DFT results

[SevenNet-l3i5 (machine-learned potential)] ordered WGe0.5Si1.5 (Immm, orthorhombic): V/N = 14.1 Å^3/atom
[rMS-RPBEl] Mg3Y3Au2Ag (P-62m): V/N = 23.2 Å^3/atom
[LDA] RbNaPb2As2 (Cm, monoclinic): V/N = 29.3 Å^3/atom
[PET-OMat-S (machine-learned potential)] Co (P6/mmm, hexagonal): V/N = 11.0 Å^3/atom; vs experiment: Co (Fm-3m): volume 11.17 Å³/atom (diffraction)
[HSE06] Na2C2PN (Pmm2, orthorhombic): V/N = 20.3 Å^3/atom
[r²SCAN] MgCdHg4S6 (Cm, monoclinic): V/N = 25.4 Å^3/atom
[rVV10] PtTa2Te6 (C2/m): V/N = 28.5 Å^3/atom
[mBEEF] NiAl2 (Fm-3m, cubic): V/N = 14.7 Å^3/atom